cesium samarium zirconium sulfide Cs3Sm3ZrS8 (R-3m) by DFT-HSE06 (remark: 4f levels left out) → computed smallest direct gap 2.65 eV
ikaite (CaCO3·6H2O) by DFT-HSE06 → computed smallest direct gap 7.00 eV, computed band gap including spin-orbit coupling 7.00 eV
sodium lithium palladium fluoride NaLiPdF6 (P4_2nm) by DFT-HSE06 → computed smallest direct gap 4.34 eV, computed band gap including spin-orbit coupling 4.32 eV
LiInO2 (lithium indium oxide) (I4_1/amd) by DFT-HSE06 → computed smallest direct gap 4.11 eV, computed band gap including spin-orbit coupling 3.39 eV; vs measured: band gap 4.0 eV (tetragonal, powder, UV-vis diffuse reflectance)
C8H18N4O6 (P2_1/c) by DFT-HSE06 → computed smallest direct gap 4.57 eV, computed band gap including spin-orbit coupling 4.57 eV
ScTiRuO6 (P-31c) by DFT-HSE06 → computed smallest direct gap 2.52 eV
CsRbSeF6 (P3m1) by DFT-HSE06 → computed smallest direct gap 6.06 eV, computed band gap including spin-orbit coupling 5.60 eV
Ce3Si6N11 (P4bm) by DFT-HSE06 → computed smallest direct gap 3.57 eV
silver cadmium indium selenide AgCdInSe3 (Cm) by DFT-HSE06 → computed smallest direct gap 0.74 eV, computed band gap including spin-orbit coupling 0.71 eV, computed lowest direct bandgap including spin-orbit interaction 0.71 eV
CuAu-ordered In0.5Ga0.5Sb by r2SCAN+rVV10 → computed smallest direct gap 0.09 eV, computed band gap including spin-orbit coupling 0.00 eV; vs measured: In0.5Ga0.5Sb (alloy, F-43m): band gap 0.43 eV, band gap 0.34 eV
barium neptunium oxide Ba6NpO8 (Fm-3m) by r2SCAN+U → computed smallest direct gap 1.66 eV, computed band gap including spin-orbit coupling 1.44 eV
ZrIrCuSn intermetallic (F-43m) by DFT-HSE06 → computed smallest direct gap 1.51 eV, computed band gap including spin-orbit coupling 0.78 eV, computed lowest direct bandgap including spin-orbit interaction 1.50 eV